DFT results

At the DFT (PBE) level, antiperovskite CInSc<sub>3</sub> in Pm-3m shows a volume of 18.8 Å³ per atom. At the r2SCAN meta-GGA level, As<sub>2</sub>Ga<sub>2</sub>InSb in I-4m2 shows a calculated density of 5.455 g/cm³, an average distance from each atom to its closest neighbor of 2.547 Å, a lattice parameter a of 4.220 Å, a c-axis lattice parameter of 17.98 Å and a ⟨d⟩ from the In site to its 4 NNs of 2.634 Å. At the DFT (PBEsol) level, CNNbV in Pmm2 shows a ΔH<sub>f</sub> of -0.73 eV per atom. According to DFT (PBEsol), ordered InSb<sub>0.25</sub>P<sub>0.75</sub> in P-43m has a ΔH<sub>f</sub> of -0.13 eV per atom. At the GW (G₀W₀@PBE) level, zinc-blende beryllium monosulfide in F-43m shows a calculated band gap of 4.41 eV. Experiment gives it a band gap of 5.5 eV. According to PET-OMAD-S (machine-learned potential), half-Heusler CdLiN has a bulk modulus B of 93 GPa. According to PET-OMAD-S (machine-learned potential), CSi<sub>5</sub> in I-4m2 has a bulk modulus B of 113 GPa. According to DFT (PBEsol), strontium disilicide (SrSi<sub>2</sub>) in P6/mmm has a volume of 22.0 Å³ per atom. As measured, SrSi2 (P4332) has a volume of 23.04 Å³/atom (diffraction). According to DFT (PBEsol), AgGaRuTi in I-4m2 has a volume of 14.8 Å³ per atom. At the DFT (PBEsol) level, nickeline (nickel monoarsenide) (+1.5% uniaxial strain along [0001]) shows a density of states N(E) averaged over approximately E<sub>F</sub> ± 0.2 eV of 0.532 states/eV per atom, an average electron speed at the Fermi level of 5.965 10⁵ m/s, a directionally averaged bare plasma frequency of 6.590 eV, an ab-plane unscreened plasma frequency of 6.545 eV, a ħω_p,c of 6.678 eV and a ρ<sub>0λ</sub> averaged over transport directions of 8.182 10⁻¹⁶ Ω m². According to GW (G₀W₀@PBE), zinc-blende gallium monoarsenide in F-43m has a calculated band gap of 1.00 eV. In experiments on GaAs (F-43m), the band gap is 1.35 eV (cubic). At the GLLB-SC level, antifluorite disodium selenide shows an average electron effective mass of 0.31 m0.